Computed values

PtBiSb (R3), Si substituting for Sb (site 2 of 2), 1 in 8 | GGA-PBEsol | density of states within about 0.4 eV of the Fermi energy 0.314 states/eV per atom
(110) c-BN surface, d_slab = 9.0 Å | HSE06@PBE | calculated direct gap Eg,dir 4.241 eV; vs measured: BN (hexagonal (layered), P63/mmc): smallest direct gap = 6.42 eV (film, 300 K, photocurrent excitation spectroscopy)
Pd4Se4TeS3 (P1) | GGA-PBEsol | ρ 6.397 g/cc | mean NN distance 2.326 Å | a 5.680 Å | b 5.797 Å | length of lattice vector c 7.615 Å | mean separation ⟨d⟩ between sulfur and its 3 closest neighbors 2.314 Å
(001) Fe3Mn2 surface (#12), d_slab = 4.4 Å | GGA-PBEsol | calculated E_gap 0.0 eV
Zn3SSeTe (#156) | GGA-PBE | a 4.090 Å | length of lattice vector c 10.02 Å | ρ 4.974 g/cc | mean NN distance 2.452 Å | minimum distance between any two atoms 2.346 Å
2H-WSe2 (#194), Fe substitutional on W (Fe_W), 25% Fe-doped, under +4.5% (0001) epitaxial strain | HSEsol | calculated occupied-unoccupied gap 0.000 eV | net magnetic moment of the simulation cell (spin only) 2.025 Bohr magnetons | largest local spin magnetic moment μ_spin 2.864 Bohr magnetons
(110) ordered Mg0.75Zn0.25O surface (#123), d_slab = 10.7 Å | GGA-PBE | surface formation energy 0.8 J/m²
(11-20) AlGaNAs surface (#156), d_slab = 10.6 Å | GGA-PBEsol | IP 4.5 eV